compound & symmetry & case & lab value & functional & remark & result \\
\hline
ordered Sn0.5Ge0.5O2 & Pmn21, No. 31 & - & - & DFT-PBEsol & - & formation energy -1.7 eV/atom \\
CuAlMo2O8 & P2 & - & - & DFT-r2SCAN & - & volume 10 Å³/atom \\
ordered Hf0.25Zr0.75O2 & Pm, No. 6 & (001) biaxial strain, ε = -2.4% & - & DFT (LDA) & doubtful & electron effective mass 3.12 m_e \\
InBi5 & P-62m & - & - & DFT-PBE & - & volume 32 Å³/atom \\
MgCoGeO4 & Imma & +1% biaxial strain in the (010) plane & - & DFT-HSE06 & - & computed smallest direct gap 3.560 eV; largest spin moment on one atom 2.507 μB \\
ordered GaP0.4As0.6 & Imm2, No. 44 & - & GaP0.4As0.6 (alloy, F-43m): band gap 1.91 eV (300 K) & HSEsol & - & computed smallest direct gap 1.806 eV \\
half-Heusler BiCoHf & F-43m, No. 216 & - & - & mBJ & - & hole mass (harmonic mean over directions) 0.361 m_e \\
PdMn12Nd6Li4 & Im-3m, No. 229 & - & - & DFT-PBE & - & lattice constant a 9.682 Å \\
LaTiAl2O6 & I-42m & on the lattice of LaYAl2O6 & - & DFT-PBE & - & largest spin moment on one atom 0.861 μB \\
Co5B3O9F & Cm, No. 8 & - & - & PBE+U & - & lattice constant a 7.649 Å; lattice constant b 15.58 Å; lattice constant c 3.127 Å; β of the conventional cell 99.90 ° \\
Mo3ReS4Se4 & P3m1 & - & - & PBE+D3(BJ) & - & magnetic moment 0.0 μB/atom \\
ordered Hf0.2Zr0.8O2 & I4/m, No. 87 & (001) biaxial strain, ε = -1.5% & - & DFT-PBEsol & - & hole mass (harmonic mean over directions) 0.697 m_e; energy relative to the unstrained cell 10.18 meV/atom; mean in-plane stress, positive in tension -9.859 GPa \\
Cd2Mg5O7 & R-3m, No. 166 & - & - & optB88-vdW & doubtful & hole mass (harmonic mean over directions) 0.987 m_e \\
SrPbBr4 & P4/nmm & at 2 GPa & - & r2SCAN+D3(BJ) & - & change in volume -8.072 % \\
L12 NiAu3 & - & - & - & PET-OMat-S (machine-learned potential) & - & lowest optical phonon at the zone centre (negative if imaginary) 77.91 cm⁻¹ \\
AlRuTi2O6 & C2/m, No. 12 & P = 12 GPa & - & DFT-PBEsol & doubtful & largest spin moment on one atom 0.852 μB \\